Calculations on Rb2TlBiF6 [Fm-3m, cubic] with r2SCAN+rVV10 yield an E_form of -2.56 eV per atom. With r2SCAN+rVV10, we obtain for RbHIBr [R3m, rhombohedral] an E_form of -0.94 eV per atom. With r2SCAN+rVV10, we obtain for AgBaO2 [Cmcm, orthorhombic] an E_form of -1.61 eV per atom. Calculations on Nb6SnBi [Pm-3, cubic] with GGA-PBEsol yield an E_form of -0.12 eV per atom. Calculations on W2B7 [P-3m1, trigonal] with r²SCAN yield an E_form of -0.27 eV per atom. With r²SCAN, we obtain for monoclinic Nb6C5 [C2/m] an E_form of -0.70 eV per atom. Calculations on SnOsSe [Pmn2_1, orthorhombic] with r2SCAN+rVV10 yield an E_form of -0.13 eV per atom. Experimentally, SnO (P4/nmm) has a formation enthalpy of -285.8 kJ/mol (298 K). Calculations on alpha-SnO [P4/nmm] with HSE06+D3 yield an E_form of -1.29 eV per atom. Calculations on Rb3In2P3 [P-62m, hexagonal] with r2SCAN+rVV10 yield an E_form of -0.42 eV per atom. With r²SCAN, we obtain for ScIn8 [I4/mmm, tetragonal] an E_form of -0.09 eV per atom. Experimentally, YNiAl3 (Pnma) has a formation enthalpy of -299 kJ/mol (high-temperature direct synthesis calorimetry). With r²SCAN, we obtain for YNiAl3 [Pnma, orthorhombic] an E_form of -0.63 eV per atom. Calculations on KBe2Br3Cl2 [C2, monoclinic] with r2SCAN+rVV10 yield an E_form of -1.58 eV per atom. Calculations on SrCa2P2 [P-3m1, trigonal] with r²SCAN yield an E_form of -1.35 eV per atom. With r²SCAN, we obtain for Li3PS4 [Pnma] an E_form of -1.06 eV per atom. With r2SCAN+rVV10, we obtain for Sn4P3 [R-3m, rhombohedral] an E_form of -0.05 eV per atom. Measurements on BiI (C2/m) find a formation enthalpy of -13.33 kcal/mol (298 K). Calculations on β-BiI with rev-vdW-DF2 yield an E_form of -0.28 eV per atom.